Calculated properties

LAK run on rutile NbO2 (P42/mnm) finished: density of states within about 0.2 eV of the Fermi level = 0.444 states/eV per atom
GGA-PBE run on PdNi (P-3m1) finished: density of states within about 0.2 eV of the Fermi level = 1.909 states/eV per atom, mean Fermi velocity = 2.086 10⁵ m/s, spin polarisation near the Fermi level = -74.40 %, largest spin moment on one atom = 0.827 μB
optB88-vdW run on CaScGa8 (C2/m) (remark: doubtful) finished: density of states within about 0.2 eV of the Fermi level = 0.409 states/eV per atom
GGA-PBE run on TaSnSi (P3_212) finished: density of states within about 0.2 eV of the Fermi level = 0.425 states/eV per atom
WC run on PdNiGe4 (R-3m) finished: density of states within about 0.2 eV of the Fermi level = 0.391 states/eV per atom
GGA-PBEsol run on Ti2VMn2Zn3 (Amm2) (remark: doubtful) finished: density of states within about 0.2 eV of the Fermi level = 0.763 states/eV per atom, spin polarisation near the Fermi level = 16.22 %, largest spin moment on one atom = 2.187 μB
PBEsol+SOC run on La2Sn (P6_3/mmc) finished: density of states within about 0.2 eV of the Fermi level = 1.741 states/eV per atom
DFT-LDA run on Ni2AlSb (P4mm) finished: density of states within about 0.2 eV of the Fermi level = 0.422 states/eV per atom, mean Fermi velocity = 4.991 10⁵ m/s
GGA-PBEsol run on HfSi3C2Ge2 (P3m1) finished: density of states within about 0.2 eV of the Fermi level = 0.276 states/eV per atom
GGA-PBEsol run on CuCrTe2 (P-4m2), ε_[100] = -1%, uniaxial finished: density of states within about 0.2 eV of the Fermi level = 0.489 states/eV per atom, spin polarisation near the Fermi level = 99.19 %, largest spin moment on one atom = 3.148 μB, energy relative to the unstrained cell = 0.295 meV/atom, uniaxial stress, positive in tension = -0.322 GPa
SCAN run on GaP (P4/mmm) finished: density of states within about 0.2 eV of the Fermi level = 0.464 states/eV per atom, mean Fermi velocity = 12.10 10⁵ m/s
GGA-PBEsol run on TiSi (Cmmm) finished: density of states within about 0.2 eV of the Fermi level = 0.566 states/eV per atom, shear modulus (Hill average) = 58.16 GPa, Young's modulus (Hill average) = 153.7 GPa [experimental value: TiSi (Pnma): Young's modulus = 255 GPa (polycrystal, nanoindentation at 50 mN)]